With rev-vdW-DF2, we obtain for ordered In<sub>0.5</sub>Ga<sub>0.5</sub>As<sub>0.5</sub>Sb<sub>0.5</sub> (#25) a volume of 30 Å³/atom.

Calculations on La<sub>2</sub>Co<sub>3</sub> (#64) (+3% uniaxial strain along [100]) with PBE yield a longest distance from Co to its first shell of neighbours of 2.456 Å and a mean transverse strain of -1.364 %.

With PBE, we obtain for AlWN<sub>2</sub> (#164) a formation energy of -0.6 eV/atom.

Calculations on KAlRu<sub>2</sub>O<sub>6</sub> (#44) (+1% biaxial strain in the (001) plane, other dimensions held) with PBEsol yield a calculated band gap of 0.0 eV.

With mBJ, we obtain for SnCdSSe (#25) a hole mass (harmonic mean over directions) of 0.826 m_e.

Calculations on GaAl<sub>5</sub>N<sub>6</sub> (#157) with GW (G0W0 from PBEsol) yield a calculated band gap of 5.1 eV.

With PBE+D3(BJ), we obtain for PbFCl-type bismuthyl bromide a static dielectric constant of 40.

With r2SCAN, we obtain for matlockite-type lanthanum oxide chloride a calculated smallest direct gap of 4.561 eV.

With PBEsol, we obtain for PdIr (R-3m) (-2.4% biaxial strain in the (0001) plane) a lattice constant a of 2.660 Å, a lattice constant c of 27.09 Å, a density of 17.93 g/cm³, a mean distance to the nearest neighbour of 2.660 Å, a shortest distance from Pd to its first shell of neighbours of 2.660 Å and a longest distance from Pd to its first shell of neighbours of 2.777 Å.

Measurements on C (diamond, Fd-3m) find a Debye temperature of 1860 K (approximate). Calculations on lonsdaleite (carbon) with PBEsol yield an elastic Debye temperature of 2240 K.

With LDA, we obtain for ordered Sc<sub>0.8</sub>In<sub>0.2</sub>N (#87) a calculated band gap of 0.9 eV.

As measured, ZnS (phase not stated) has an electron mass of 0.28 m_e (300 K). Calculations on 6H-zinc(II) sulfide (#186) with GLLB-SC yield an electron effective mass of 0.20 m_e.

With PBEsol, we obtain for t-hafnium dioxide (-3.6% biaxial strain in the (100) plane) (remark: doubtful) a lowest optical phonon at the zone centre (negative if imaginary) of 67.22 cm⁻¹.

With MS2, we obtain for AlB<sub>3</sub>N<sub>2</sub>Sb<sub>2</sub> (#156) (remark: doubtful: it includes the strain energy of another functional's geometry) a formation energy of 0.3 eV/atom.

With PBEsol, we obtain for ordered In<sub>1.5</sub>Ga<sub>0.5</sub>O<sub>3</sub> (#146) (+2.4% biaxial strain in the (11-20) plane) an energy relative to the unstrained cell of 10.33 meV/atom and a mean in-plane stress, positive in tension of 5.609 GPa.

With PBE, we obtain for MgSiO<sub>3</sub> (magnesium metasilicate) (#12) (+0.75% uniaxial strain along [010]) a longest distance from O to its first shell of neighbours of 1.720 Å and a mean transverse strain of -0.219 %.

In the lab, unstrained PbF2 (CaF2 type, Fm-3m) shows a band gap of 5.0 eV (approximate). With PBE, we obtain for PbF<sub>2</sub> (lead difluoride) (#225) (+4.5% shear strain between [110] and [001]) a calculated smallest direct gap of 4.555 eV.

In experiments on Ca3SnO (Pm-3m), the volume is 22.59 Å³/atom (diffraction). Calculations on antiperovskite Ca<sub>3</sub>SnO with r2SCAN yield a volume of 22 Å³/atom.

Calculations on VNbC<sub>2</sub> (#187) with PBE yield a magnetic moment of 0.2 μB/atom.

Calculations on HfNb<sub>2</sub>WN<sub>4</sub> (#25) (+1% biaxial strain in the (001) plane) with PBEsol yield a volume of 11 Å³/atom.

With PBEsol, we obtain for orthorhombic nickel monogermanide (+1% biaxial strain in the (001) plane) a density of states within about 0.2 eV of the Fermi level of 0.288 states/eV per atom, an energy relative to the unstrained cell of 1.841 meV/atom and a mean in-plane stress, positive in tension of 2.268 GPa.

Calculations on hexagonal boron nitride (-2.4% uniaxial strain along [1-100]) with rev-vdW-DF2 yield a lowest optical phonon at the zone centre (negative if imaginary) of 35.95 cm⁻¹.

Calculations on ordered HgS<sub>0.5</sub>Te<sub>0.5</sub> (#156) (on the lattice of Cd2STe) with LDA yield a lowest optical phonon at the zone centre (negative if imaginary) of 11.09 cm⁻¹.

Calculations on CdTaVO6 (P-1) with PBEsol yield a lattice constant a of 5.171 Å, a lattice constant b of 6.858 Å, a lattice constant c of 7.330 Å, a density of 6.484 g/cm³ and a mean distance to the nearest neighbour of 1.835 Å.